Simulation summary

Compound & Space group & System & Functional & Remark & Result & observed \\
\hline
A15 Nb₃Pt & - & - & DFT-PBEsol & - & average volume per atom 16.8 Å³ per atom & volume 17.13 Å³/atom (diffraction) \\
Au₂PdPt & P2/m & under uniaxial strain of +0.5% in the [001] direction & SevenNet-0 (machine-learned potential) & - & average volume per atom 16.8 Å³ per atom & - \\
ordered Hf₀.₅Zr₀.₂₅Ti₀.₂₅O₂ & Cm & under uniaxial strain of +1.5% in the [001] direction & DFT-PBEsol & - & average electron effective mass 0.98 m_e & - \\
FeW & Cmmm & (001) biaxial strain, ε = -1.2% & WC & - & D(E) averaged from about 0.4 eV below to about 0.4 eV above E_F 0.806 states/eV per atom; maximum spin magnetic moment on a single atom 1.889 μ_B & - \\
Ga₂NP & P3m1 & - & DFT-PBE & - & lattice constant a 3.552 Å; lattice parameter c 5.899 Å; ρ 4.751 g/cc; average nearest-neighbor distance 2.089 Å & - \\
LiAuS2 & P1 & - & DFT-PBE & doubtful & m_h* (harmonic average over directions) 1.440 m_e & - \\
Se₂W & - & 2D form & revPBE & doubtful & electron work function 4.37 eV & - \\
InN₂Y & P4/nmm & (001) biaxial strain, ε = +0.75% & DFT-PBE & without LO-TO splitting & highest optical phonon frequency at Γ 590 1/cm & - \\
ScBi2FeO6 & R3 & +3% biaxial strain in the (0001) plane & DFT-PBEsol & - & average volume per atom 13.4 Å³ per atom & - \\
zinc-blende FeN & F-43m & +1.5% biaxial strain in the (001) plane, other dimensions held & DFT-PBE & - & min. optical phonon freq. at Γ (imag. as negative) 599.2 1/cm & - \\
C₂TaV & P4/mmm & at the lattice parameters of TaNbC₂ & DFT-PBE & - & D(E) averaged from about 0.2 eV below to about 0.2 eV above E_F 0.588 states/eV per atom; ⟨v_F⟩ 4.604 10⁵ m/s; G_Hill 163.5 GPa; modulus of elasticity (Hill average) 390.2 GPa; elastic stiffness coefficient c11 434.2 GPa; elastic stiffness coefficient c12 111.8 GPa & - \\
ordered Mg₀.₁₂₅Zn₀.₈₇₅O & C2/m & - & DFT-PBEsol & - & lattice constant a 10.00 Å; b 3.019 Å; lattice parameter c 10.45 Å; ρ 6.520 g/cc; average nearest-neighbor distance 2.124 Å; angle β between the conventional lattice vectors a and c 100.0 ° & - \\
NbW2Ge3Si3 & I4mm & +1% biaxial strain in the (100) plane & r2SCAN+rVV10 & - & D(E) averaged from about 0.2 eV below to about 0.2 eV above E_F 0.234 states/eV per atom & - \\
Al₃In₃N₅P & P3m1 & (0001) biaxial strain, ε = -0.75% & DFT-r2SCAN & - & strain energy per atom 1.533 meV/atom; mean biaxial stress (tension positive) -2.087 GPa & - \\
ordered Hf₀.₂₅Zr₀.₅Ti₀.₂₅O₂ & Cmm2 & (001) biaxial strain, ε = -4.5% & DFT-PBE & - & calculated lowest direct band-gap energy E_dir 2.807 eV & - \\
As₂BGa & P4̄m2 & at the lattice parameters of GaBP₂ & DFT-PBEsol & - & D(E) averaged from about 0.2 eV below to about 0.2 eV above E_F 0.013 states/eV per atom; G_Hill 69.62 GPa; modulus of elasticity (Hill average) 183.9 GPa; elastic stiffness coefficient c11 280.8 GPa; elastic stiffness coefficient c12 86.83 GPa; elastic stiffness coefficient c13 134.3 GPa & - \\